First-principles data

SevenNet-l3i5+D3(BJ) (machine-learned potential) gives K2Ge2H4ICl (Pm) (remark: doubtful: it relaxed to a cell whose proportions differ from the given one's by over 8%) a formation energy of -0.44 eV/atom. DFT-PBEsol predicts that AlCo (Pnma) has a formation energy of -0.38 eV/atom. In experiments on AlCo (ξ), the formation enthalpy is -110 kJ/mol, or -0.572 eV/atom. DFT-PBEsol gives PdGeSi (P4/nmm) a formation energy of -0.20 eV/atom. DFT (LDA) predicts that Mg2BeCd2HgS6 (Pm) (remark: doubtful: it includes the strain energy of another functional's geometry) has a formation energy of -0.93 eV/atom. r²SCAN+rVV10 predicts that In2GeF4 (I4/mmm) has a formation energy of -1.93 eV/atom. DFT-PBEsol predicts that Mg2GaO4 (I4/mmm) has a formation energy of -1.82 eV/atom. DFT-HSE06 predicts that Fe2PdB2 (P4/mbm) (remark: doubtful: it includes the strain energy of another functional's geometry) has a formation energy of -0.02 eV/atom. DFT (LDA) gives Ti3Cu4 (I4/mmm) (remark: doubtful: it includes the strain energy of another functional's geometry) a formation energy of -0.12 eV/atom. In experiments on it, the formation enthalpy is -68 kJ/mol (calorimetry). rVV10 gives SnTe3 (P4/nmm) (started as P4/nmm) a formation energy of -0.11 eV/atom. mBEEF gives GeSi8C3 (P3m1) a formation energy of 0.34 eV/atom. HSE06+D3(BJ) predicts that LaHBrI (P-3m1) has a formation energy of -1.86 eV/atom. r²SCAN+rVV10 gives CdLa2MnO6 (R-3) a formation energy of -2.85 eV/atom. DFT (LDA) predicts that PtCu3Al4 (Im-3m) has a formation energy of -0.41 eV/atom. HSE06+D3(BJ) predicts that C16H8F2N2Se2 (P2_1/c) (remark: doubtful: it includes the strain energy of another functional's geometry) has a formation energy of -0.06 eV/atom. SCAN predicts that B5PAs4 (R3m) has a formation energy of -0.17 eV/atom. DFT-HSE06 predicts that Ta3Pd2 (I4/mmm) (remark: doubtful: it includes the strain energy of another functional's geometry) has a formation energy of -0.40 eV/atom. LAK predicts that Pb3S2Te (C2/m) (C2/m site ordering) (remark: doubtful: it includes the strain energy of another functional's geometry) has a formation energy of -0.61 eV/atom. PET-MAD-S 1.6 (machine-learned potential) predicts that YZnGa (Imm2) (remark: doubtful) has a formation energy of -0.68 eV/atom. r²SCAN+rVV10 gives CoPd5Si3 (I-4m2) a formation energy of -0.53 eV/atom. DFT-r2SCAN gives Y5ScIr3Pd3 (Imm2) a formation energy of -0.95 eV/atom. DFT (LDA) gives TiS2O6 (P-3m1) a formation energy of -2.08 eV/atom. PET-OMat-S+D3(BJ) (machine-learned potential) gives RbVN2 (Fd-3m) a formation energy of -0.81 eV/atom. DFT-PBEsol gives HfCo8 (I4/mmm) (FM state) a formation energy of -0.06 eV/atom. SCAN+rVV10 gives GaAl4P2As3 (R3m) (remark: doubtful: it includes the strain energy of another functional's geometry) a formation energy of -0.59 eV/atom. MACE-MPA-0 (machine-learned potential) gives double perovskite La2ZnPtO6 a formation energy of -2.36 eV/atom. DFT-PBEsol predicts that KTaO2 (P6_3/mmc) has a formation energy of -2.19 eV/atom. DFT-HSE06 predicts that Sc2O3 (Pbcn) has a formation energy of -3.68 eV/atom. When Sc2O3 (C-type (bcc), Ia-3) is measured, the formation enthalpy is -1909 kJ/mol, or -3.957 eV/atom (298.15 K). DFT-r2SCAN predicts that Lu2Pd5PtSi (Cm) has a formation energy of -0.97 eV/atom. PBEsol+D3(BJ) gives AgSn (R-3m) (remark: doubtful: it includes the strain energy of another functional's geometry) a formation energy of 0.01 eV/atom. DFT (LDA) predicts that Ir3NiCu2 (P4mm) (remark: doubtful: it includes the strain energy of another functional's geometry) has a formation energy of 0.10 eV/atom. MACE-MPA-0 (machine-learned potential) predicts that FePd2PtNi4 (P2/m) has a formation energy of -0.04 eV/atom. DFT (LDA) predicts that Rh3CuAl2 (P3m1) has a formation energy of -0.39 eV/atom.